Li7Cu4Cl3 in Cmmm, no spin; optB86b-vdW; heat of formation: -0.8 eV/atom
LuPt2 in Imma; r2SCAN meta-GGA; width of the hyperbolic energy window: 0.00 eV; C*ab: 4; lightness index L*: 78; redness (a*): -4; b*: 0.00; smallest eigenvalue of the plasma frequency tensor: 3.56 eV
ullmannite-type IrSbSe in P213; r2SCAN meta-GGA; heat of formation: -0.5 eV/atom
Ba4PdTe3 in Im-3m; r2SCAN+rVV10; min. optical phonon freq.: -27 cm⁻¹; highest zone-centre vibrational frequency including the LO shift: 127 cm⁻¹
LiCu3S8 in C2/m; r2SCAN meta-GGA; heat of formation: -0.3 eV/atom
MnSbTe2I in P3m1; r2SCAN+rVV10; conduction-band density of states effective mass: 0.89 m_e; electron effective mass in the lightest direction: 0.25 m_e; electron effective mass in the heaviest direction: 1.26 m_e; energy of the next band above the CBM at the same k-point, relative to the CBM: 0.29 eV; hole density-of-states effective mass: 3.19 m_e; minimum eigenvalue of the hole effective-mass tensor: 0.55 m_e
Pb3MgNb2O9 (lead magnesium niobate) in P-3m1, gap: HSE06, wavelength: 589, thickness: 500; HSE06, changed by as much as spin-orbit coupling changes PBE's; bandgap calculated with spin–orbit coupling (SOC): 3.33 eV; vs measured: Pb3MgNb2O9 (alloy, Pm-3m): band gap 3.41 eV (spectroscopic ellipsometry)
CaIn3 in Pm-3m, wavelength: 532, thickness: 10; r2SCAN, for the best-conducting or the mean polarisation; Epl of the lowest plasmon mode (best-conducting or average polarization): 11.54 eV
ZnAl2SiP4 in P2221; r2SCAN+rVV10; static dielectric constant κ: 10
K2TiOF4 in P4mm; a switching path (energies and Berry phases in r2SCAN+rVV10); ideal switching field: 1.7 MV/cm
Ti2InC in P63/mmc; r2SCAN meta-GGA; heat of formation: -0.8 eV/atom
BaBe2SiP in I4mm; DFT (PBEsol); average volume per atom: 18 Å³ per atom
Pa2O3N in P-4m2; r2SCAN meta-GGA; total magnetic moment per atom: 0.2 μB/atom
Th2PON in Amm2; r2SCAN meta-GGA; density: 8.58 g/cm3; formation energy with respect to competing phases: 118 meV per atom; cohesive energy: 7.04 eV/atom
LiZnInS2 in R3m; r2SCAN meta-GGA; high-frequency dielectric constant: 6.28; min. optical phonon freq.: 61 cm⁻¹; highest zone-centre vibrational frequency including the LO shift: 362 cm⁻¹; frequency of Li vibrating in phase with its periodic images: 220 cm⁻¹
Li2MgCl4 in Pna21; r2SCAN meta-GGA; maximum thickness-extensional electromechanical coupling k_t²: 11.4 %; maximum longitudinal piezoelectric coefficient d33: 20.1 pC/N; highest longitudinal piezoelectric stress constant: 0.34 C m⁻²; maximum e31,f: 0.25 C m⁻²; maximum longitudinal piezoelectric voltage coefficient: 421.0 mV m/N; highest thin-film figure of merit for energy harvesting (e31,f²/ε): 1.4 GPa
BiSCl (bismuth sulfochloride) in Pmmn; HSE06+D3; average volume per atom: 27 Å³ per atom; vs measured: BiSCl (Pnma): volume 25.79 Å³/atom (diffraction)
Li4Ba3Sb4 in Immm; r2SCAN meta-GGA; average volume per atom: 29 Å³ per atom
Li2PtF6 (lithium hexafluoroplatinate(IV)) in P-31m; r2SCAN meta-GGA; average volume per atom: 10 Å³ per atom; vs measured: Li2PtF6 (P21/c): volume 11.02 Å³/atom (diffraction)
Ga6Ge2SiS3 in I-42d; r2SCAN meta-GGA; density: 4.35 g/cm3; formation energy with respect to competing phases: 25 meV per atom; cohesive energy: 3.56 eV/atom
CdGeSiO5 in P21; HSE06 hybrid DFT; average volume per atom: 15 Å³ per atom
Li3MnCuAs2 in Pmm2; HSE06 hybrid DFT; calculated band gap: 1.5 eV
K3TlCl4 in Pm-3m; r2SCAN with spin-orbit coupling; r2SCAN+SOC band gap: 2.78 eV
PtB2 (platinum diboride) in R-3m; r2SCAN meta-GGA; average volume per atom: 11 Å³ per atom